Calculated properties

cubic perovskite BaZrO3, +2% [111] uniaxial strain
functional: PBEsol
volume per atom: 14.8 Å3/atom
measured: unstrained BaZrO3 (Pm-3m): volume 14.73 Å³/atom (diffraction)

TaGe (F-43m, no. 216)
functional: revPBE
volume per atom: 25.5 Å3/atom

KBiSn2O6 (Amm2, no. 38), +2% [010] uniaxial strain
functional: SevenNet-0+D3(BJ) (machine-learned potential)
volume per atom: 14.0 Å3/atom

Au2O3F (R-3m)
functional: WC
volume per atom: 15.9 Å3/atom

cubic PbTiO3 (Pm-3m), started as Pmmm
functional: LDA
volume per atom: 11.7 Å3/atom
measured: PbTiO3 (P4mm): volume 12.62 Å³/atom (298 K, diffraction)

ordered TiTa0.5Nb0.5Si4 (Cm, no. 8), -1% [001] uniaxial strain
functional: PET-MAD-S 1.6 (machine-learned potential)
volume per atom: 14.2 Å3/atom

Ti7NiSi8 (Pm, no. 6), (001) biaxial strain, ε = -0.75%
functional: PBEsol
volume per atom: 14.1 Å3/atom

CrFeO3 (R-3, no. 148), +2.4% [0001] uniaxial strain
functional: PBE
volume per atom: 10.1 Å3/atom

ordered CdS0.75Te0.25 (R-3m, no. 166)
functional: LDA
volume per atom: 21.2 Å3/atom

PbCdTe2 (P4/mmm)
functional: PBEsol
volume per atom: 30.2 Å3/atom

1T-HfSe2 (P-3m1)
functional: PBE+D3(BJ)
volume per atom: 24.2 Å3/atom

W2MoO9 (P-3m1)
functional: PET-OMat-S (machine-learned potential)
volume per atom: 14.2 Å3/atom